At the r2SCAN level, GeSiC (Ima2) (at 9 GPa) shows a volume per atom of 12.7 Å³ per atom.
At the PBEsol level, Ti2As (Pnma) shows a volume per atom of 15.5 Å³ per atom.
According to PBEsol, Zn2PbSrCl8 (I-4) has a volume per atom of 24.7 Å³ per atom.
At the HSE06+D3 level, AlGa7TeSe7 (P3m1) shows a volume per atom of 25.8 Å³ per atom.
At the r2SCAN level, BiAs3Te6 (P21/m) shows a volume per atom of 33.8 Å³ per atom.
According to PET-OMat-S+D3(BJ) (machine-learned potential), SbAsTe3 (P1) has a volume per atom of 30.7 Å³ per atom.
At the optB86b-vdW level, FeCr2S4 (iron thiochromite) (Fd-3m) (remark: not the ground state) shows a volume per atom of 17.2 Å³ per atom. When it is measured, the volume is 17.85 Å³/atom (diffraction).
According to MACE-MPA-0 (machine-learned potential), WCrN2 (Pmm2) has a volume per atom of 9.1 Å³ per atom.
According to PBEsol, V2NdBaO5 (P4/mmm) has a volume per atom of 12.2 Å³ per atom.
According to PET-OMat-S (machine-learned potential), HgPb4Se5 (I4/mmm) has a volume per atom of 29.0 Å³ per atom.
According to r2SCAN, SnKTe2 (I4/mcm) has a volume per atom of 35.4 Å³ per atom.
At the HSE06 level, orthorhombic calcium zirconium trioxide (+0.8% biaxial strain in the (010) plane) shows a volume per atom of 13.0 Å³ per atom. In the lab, unstrained CaZrO3 (Pnma) shows a volume of 12.87 Å³/atom (diffraction).
According to MACE-MPA-0 (machine-learned potential), MoZrN2 (P4/mmm) has a volume per atom of 11.3 Å³ per atom.
According to rVV10, C12H4F4Cl2O2 (P-1) (at 3 GPa) has a volume per atom of 10.6 Å³ per atom.
At the SOGGA11 level, WCoAs2 (P63/mmc) shows a volume per atom of 15.4 Å³ per atom.
According to r2SCAN, SnLi2GeSe4 (Cm) has a volume per atom of 25.0 Å³ per atom.